When an atomically thin sheet of PbAt₂ (bilayer, 180° twist, At above subsurface At) is calculated with LDA, the electron affinity χ is 4.27 eV. When AgAuAl2 (Pm) (1 + 1 superlattice) is calculated with r²SCAN, the Au–neighbour distance averaged over the 6 closest atoms is 2.655 Å and the Ag–neighbour distance averaged over the 6 closest atoms is 2.717 Å. When the Ta-Nb-Zn-Tl compound TaNbZn₄Tl₂ (P4/mmm, tetragonal) (periodic 2/2 multilayer) is calculated with PBEsol+DMFT, the calculated energy gap is 0.00 eV. We ran r²SCAN on chalcopyrite CuInS2 (I-42d) and found that its mass density is 4.738 g/cm3, its average nearest-neighbor distance is 2.357 Å, its cell parameter a is 5.525 Å, its lattice parameter c is 11.14 Å and its S–neighbour distance averaged over the 4 closest atoms is 2.402 Å. As measured, CuInS2 (I-42d) has a density of 4.75 g/cm³ (chalcopyrite) and a = 5.528, c = 11.08 Å (chalcopyrite, 298 K). We ran PBEsol on La₂Pt₂CuAuZn₄ (P2₁/m, monoclinic) (periodic 2/2 multilayer) and found that its electronic DOS in a window of about ±0.4 eV centered on the Fermi energy is 0.543 states/eV per atom. When rock-salt HfN (Fm-3m) is calculated with r²SCAN, the electronic DOS in a window of about ±0.4 eV centered on the Fermi energy is 0.294 states/eV per atom. We ran PBE0 on MgZnSbN₃ (Cm, monoclinic) (periodic 1/1 multilayer) and found that its calculated energy gap is 2.79 eV. When the calcium platinum rhodium silicide Ca₂PtRhSi₂ (P2₁/m, monoclinic) (periodic 2/2 multilayer) is calculated with r²SCAN, the formation enthalpy is -0.86 eV/atom. When the Ta-Ti-Ir compound TaTiIr₁₀ (Pmmm, orthorhombic) (periodic 1/1 multilayer) is calculated with r2SCAN-L, the electronic DOS in a window of about ±0.4 eV centered on the Fermi energy is 0.760 states/eV per atom. When the Gd-Ru-Pd compound GdRuPd (Imma, orthorhombic) is calculated with PBEsol, the mass density is 11.35 g/cm3, the average nearest-neighbor distance is 2.737 Å, the cell parameter a is 5.047 Å, the cell parameter along the b axis is 5.351 Å, the lattice parameter c is 7.902 Å and the Gd–neighbour distance averaged over the 16 closest atoms is 3.161 Å. When NbGeO₄ (Cmmm, orthorhombic) (periodic 1/1 multilayer) is calculated with SCAN, the electronic DOS in a window of about ±0.4 eV centered on the Fermi energy is 0.188 states/eV per atom. When the calcium cadmium zinc sulfide Ca₂CdZnS₄ (Pmm2, orthorhombic) is calculated with WC, the calculated energy gap is 1.90 eV. We ran PBEsol on CdZn2BiSb (P3m1) (3 + 3 superlattice) and found that its atomic volume is 24.3 Å³/atom. We ran r²SCAN on NaTaO3 (R3c) and found that its atomic volume is 11.8 Å³/atom. In experiments on NaTaO3 (Pnma), the volume is 12.54 Å³/atom (diffraction). We ran WC on the niobium ruthenium oxide NbRuO₄ (Cmmm, orthorhombic) (periodic 1/1 multilayer) and found that its electronic DOS in a window of about ±0.4 eV centered on the Fermi energy is 0.706 states/eV per atom. We ran MS1 on the vanadium sulfide VS₂ (P-3m1, trigonal) and found that its calculated energy gap is 0.00 eV. We ran BLYP on the Hf-Zr-Mn-Fe compound Hf₂Zr₂MnFe₃ (P4mm, tetragonal) (periodic 2/2 multilayer) and found that its largest on-site spin moment is 0.002 μB. When a sheet of Mn2SSe2 (two layers, parallel, Se over S) is calculated with r2SCAN+rVV10, the cell parameter a is 3.567 Å, the average nearest-neighbor distance is 2.505 Å, the vertical height h between the lowest and highest atoms is 14.82 Å and the center-to-center interlayer distance is 8.932 Å. When the barium iron cobalt phosphide BaFeCoP₂ (I-4m2, tetragonal) is calculated with PBEsol+DMFT, the largest paramagnetic-state d-shell local moment at long times is 0.176 μB, the largest unscreened (instantaneous) d-shell local moment is 1.717 μB and the effective mass enhancement is 1.242. When the Mg-Au-Ga compound MgAu₂Ga (P6₃/mmc, hexagonal) is calculated with r²SCAN, the formation enthalpy is -0.45 eV/atom. We ran HSE06 on In₄HgSeTe₂ (P2/m, monoclinic) and found that its calculated energy gap is 0.00 eV. When lautite (CuAsS) is calculated with PBEsol, the formation enthalpy is -0.19 eV/atom. As measured, it has a formation enthalpy of -64.11 kJ/mol (298 K, EMF with Cu+ solid electrolyte). We ran PBEsol on the sodium lithium tantalum oxide NaLiTa₂O₆ (R3, rhombohedral) (periodic 2/2 multilayer) and found that its atomic volume is 11.3 Å³/atom. When ordered Ba₀.₅Sr₀.₅Ni₃ (R-3m, rhombohedral) (periodic 1/1 multilayer) is calculated with r²SCAN (remark: doubtful: it includes the strain energy of another functional's geometry), the formation enthalpy is 0.00 eV/atom.